Calculated properties

PW91 predicts that D022 NbAl3 (applied [110]–[001] shear of +1.5%) has a mean density of states in a window of roughly ±0.2 eV centred on EF of 0.131 states/eV per atom. PBE+D3(BJ) gives Mg2PCl (space group R3m) a wavenumber of the lowest-lying optical phonon at the Brillouin zone centre (negative if imaginary) of 70.58 cm^-1. GGA-PBEsol predicts that a sheet of ZrMoS4 has a workfunction of 6.19 eV. GGA-PBEsol gives LaBiAl2O6 (space group I-42m) a calculated band gap Eg of 2.50 eV. GGA-PBE gives tetragonal KMgAs (space group P4/nmm, #129) ((100) in-plane biaxial strain of +3%, no out-of-plane cell relaxation) a calculated lowest direct band-gap energy E_dir of 0.859 eV. GGA-PBEsol predicts that trigonal ScAl3N4 (space group P3m1, #156) (under an applied pressure of 8 GPa) (remark: without LO-TO splitting) has a maximum zone-center phonon frequency (no LO-TO splitting) of 829 cm^-1. GGA-PBE gives tetragonal RuCoPdSi6 (space group I4mm, #107) (+1.2% equibiaxial strain in (110)) an out-of-plane strain normal to (110) of -1.644 %. r2SCAN+D4 predicts that wurtzite InN has a volume per atom of 15.5 Å3/atom. Experimentally, it has a volume of 15.39 Å³/atom (diffraction). GGA-PBEsol predicts that Cs2PbO3 (space group Cmc21) has a wavenumber of the lowest-lying optical phonon at the Brillouin zone centre (negative if imaginary) of 43.33 cm^-1, an ε∞ (isotropic average) of 4.077 and a direction-averaged n(0) of 2.019. GGA-PBE predicts that orthorhombic MoSiC2 (space group Ima2, #46) has a mean density of states in a window of roughly ±0.4 eV centred on EF of 0.487 states/eV per atom, a VRH shear modulus G of 88.87 GPa, an E_Hill of 233.7 GPa, a max. Γ phonon freq. (computed cell) of 767.3 cm^-1 and an energy relative to the ordered R3m structure of 59.15 meV/atom. GGA-PBEsol gives orthorhombic HfZr3CN3 (space group Amm2, #38) (-3.6% [001] uniaxial strain) a volume per atom of 11.6 Å3/atom. PET-OMat-S (machine-learned potential) gives rhombohedral VMoN2 (space group R-3m, #166) a C44 of 142.4 GPa, a polycrystalline Poisson's ratio ν (Hill average) of 0.363, a longitudinal acoustic velocity (polycrystalline average) of 7.344 km/s, a shear sound speed (polycrystalline) of 3.404 km/s and a Debye temperature derived from elastic moduli of 539.3 K. GGA-PBE predicts that ScLaInAlO6 (space group R3) (remark: doubtful: it includes the strain energy of another functional's geometry) has a formation energy per atom of -2.77 eV/atom. PBE+D3 gives monoclinic CdZn3O4 (space group Cm, #8) (-1% equibiaxial strain in (100)) an orientationally averaged effective hole mass (harmonic average) of 0.255 m0. HSE06@PBE gives monoclinic AlSe (space group C2/m, #12) a calculated band gap Eg of 1.92 eV. GGA-PBEsol predicts that monoclinic Ni3Ag2CuSn2 (space group Pm, #6) (+1% equibiaxial strain in (010)) has a maximum first-shell bond length around copper of 2.835 Å and an out-of-plane strain normal to (010) of -0.964 %. SevenNet-l3i5 (machine-learned potential) predicts that trigonal LiBS2 (space group P3m1, #156) has a C11 of 64.83 GPa, a C12 of 91.32 GPa, a C13 of 20.88 GPa, a C33 of 138.2 GPa and a C44 of 15.70 GPa. GGA-PBEsol gives monoclinic LiAsSe2 (space group C2/m, #12) (input structure in space group P-1) a bulk modulus B of 31 GPa. HSE predicts that monoclinic Ag2CO3 (space group C2/c, #15) has a calculated band gap Eg of 2.89 eV. In experiments on Ag2CO3 (P21/m), the optical gap is 2.36 eV (from a Tauc plot for an indirect gap, at an unstated temperature, by diffuse reflectance, on a powder). DFT-LDA gives monoclinic GeSi3O8 (space group C2, #5) an orientationally averaged effective hole mass (harmonic average) of 2.401 m0. r²SCAN gives Tl2SrPbI6 (space group C2/m) (-3% biaxial strain in the (001) plane) a volume per atom of 41.6 Å3/atom. PBE+U predicts that rhombohedral Li2MnTi3O8 (space group R-3m, #166) has a volume per atom of 11.2 Å3/atom. DFT-LDA predicts that monoclinic InSe (space group C2/m, #12) has a calculated lowest direct band-gap energy E_dir of 0.879 eV. In experiments on InSe (rhombohedral, R3m), the smallest direct gap is 1.35 eV. GGA-PBE gives hexagonal Ge3Si (space group P-6m2, #187) a volume per atom of 22.8 Å3/atom. GGA-PBEsol gives trigonal AsAlN2 (space group P3m1, #156) a ρ of 3.943 g/cm3, a mean NN distance of 1.916 Å, an a-axis length of 3.091 Å, a unit cell dimension c of 6.611 Å and an avg. NN distance at the As site (4 neighbors) of 2.292 Å. PET-OMat-S (machine-learned potential) gives orthorhombic CoNi4Si10 (space group Immm, #71) (-1% equibiaxial strain in (100)) a volume per atom of 13.0 Å3/atom. LDA (VWN) gives WPtSe2Te2 (space group P2/m) (remark: doubtful: the average over energy may be far from the value at the Fermi level itself, and can even change the other way) a mean density of states in a window of roughly ±0.2 eV centred on EF of 0.606 states/eV per atom. GGA-PBE gives PbGe2Si7 (space group R3m) a formation energy per atom of 0.16 eV/atom. MACE-MPA-0 (machine-learned potential) gives monoclinic HfSiN2O (space group Cm, #8) a volume per atom of 14.3 Å3/atom. PET-OMat-S (machine-learned potential) predicts that a nanosheet of MoSe2 has a wavenumber of the lowest-lying optical phonon at the Brillouin zone centre (negative if imaginary) of 161.8 cm^-1. DFT-LDA predicts that ZnSe2 (space group P63/mmc) has a volume per atom of 20.2 Å3/atom. GGA-PBE gives monoclinic W2CO (space group Cc, #9) (under an applied pressure of 4 GPa) a maximum first-shell bond length around oxygen of 2.385 Å and a ΔV/V of -1.483 %.